{"compound": "Fe2Co5", "space_group": "Immm", "method": "HSE06 hybrid DFT", "net magnetization [μ_B/atom]": 2.2}
{"compound": "Fe4Si3Ge3", "space_group": "C222", "method": "MS1", "computed energy gap [eV]": 0.3}
{"compound": "ordered Hf0.5Zr0.25Ti0.25N", "space_group": "Pmmm, #47", "method": "r2SCAN meta-GGA", "elastic Debye temperature θ_D [K]": 603.3}
{"compound": "FeCo2PtN", "space_group": "P4/mmm", "system": "+2% biaxial strain in the (001) plane, other dimensions held", "method": "SevenNet-0 (machine-learned potential)", "E(ε) − E(0) [meV atom⁻¹]": 11.32, "average in-plane normal stress (+ tensile, − compressive) [GPa]": 7.693}
{"compound": "ruthenium platinum palladium silicide RuPt2PdSi4", "space_group": "Pm, #6", "method": "SevenNet-l3i5 (machine-learned potential)", "bulk modulus B_0 [GPa]": 159}
{"compound": "gold copper iron oxide AuCuFe2O4", "space_group": "P-6m2, #187", "system": "-1.2% biaxial strain in the (0001) plane", "method": "r2SCAN meta-GGA", "cell parameter a [Å]": 2.995, "unit cell dimension c [Å]": 12.00, "calculated density [g/cc]": 7.772, "mean nearest-neighbour distance [Å]": 1.956, "minimum first-shell coordination distance d_min of Au [Å]": 2.059, "largest Au–ligand distance in the first coordination shell [Å]": 2.059}
{"compound": "zirconium aluminum thallium nitride Zr12Al5TlN6", "space_group": "P-62m, #189", "method": "PET-OMat-S (machine-learned potential)", "lowest optical-branch frequency at the BZ center (negative for an imaginary mode) [1/cm]": 56.26}
{"compound": "W2PtAl3 intermetallic", "space_group": "R-3m, #166", "method": "HSE06 hybrid DFT", "formation energy [eV/atom]": -0.4}
{"compound": "ordered Y3Sc0.5In0.5N4", "space_group": "P2/m, #10", "method": "optB88-vdW", "harmonic average of the effective mass of holes over crystal directions [m_e]": 0.453}
{"compound": "ordered CsCaP0.5As0.5", "space_group": "P4mm, #99", "method": "GGA-PBEsol", "average volume per atom [Å3/atom]": 35}
{"compound": "carbon (C)", "space_group": "C2/m, #12", "system": "-0.5% uniaxial strain along [100]", "method": "SCC-DFTB (tight binding)", "average volume per atom [Å3/atom]": 6, "measured": "unstrained C (Fd-3m): volume 5.67 Å³/atom (323 K, diffraction)"}
{"compound": "silver tricyanomethanide (AgC4N3)", "space_group": "Ima2, #46", "system": "-0.8% biaxial strain in the (010) plane", "method": "r2SCAN+D3(BJ)", "cell parameter a [Å]": 7.778, "length of lattice vector b [Å]": 9.679, "unit cell dimension c [Å]": 6.334, "calculated density [g/cc]": 2.757, "mean nearest-neighbour distance [Å]": 1.311, "minimum first-shell coordination distance d_min of Ag [Å]": 2.101, "measured": "AgC4N3 (Ima2): a = 8.064, b = 9.777, c = 6.279 Å (single crystal, 100 K, single-crystal X-ray diffraction, on the paper's own axes)"}
{"compound": "cesium copper hafnium selenide Cs2Cu2HfSe4", "space_group": "C2, #5", "method": "WC", "computed energy gap [eV]": 0.2}
{"compound": "AlAsSiS", "space_group": "P3m1, #156", "method": "HSE06+D3", "strong-absorption onset (α = 10 μm⁻¹) [eV]": 3.264, "R(589 nm) [%]": 22.67, "refractive index at a wavelength of 589 nm": 2.818, "k (589 nm)": 0.000, "refractive index at a wavelength of 193 nm": 2.301, "k (193 nm)": 1.978}
{"compound": "Zr6MnSn2 intermetallic", "space_group": "P-62m, #189", "system": "at 6 GPa", "method": "r2SCAN meta-GGA", "relative volume change [%]": -4.776}
{"compound": "titanium molybdenum tantalum sulfide TiMo2TaS8", "space_group": "P-6m2, #187", "method": "r2SCAN+D3(BJ)", "cell parameter a [Å]": 3.246, "unit cell dimension c [Å]": 24.40, "calculated density [g/cc]": 5.051, "mean nearest-neighbour distance [Å]": 2.423, "minimum first-shell coordination distance d_min of S [Å]": 2.409, "largest S–ligand distance in the first coordination shell [Å]": 2.448}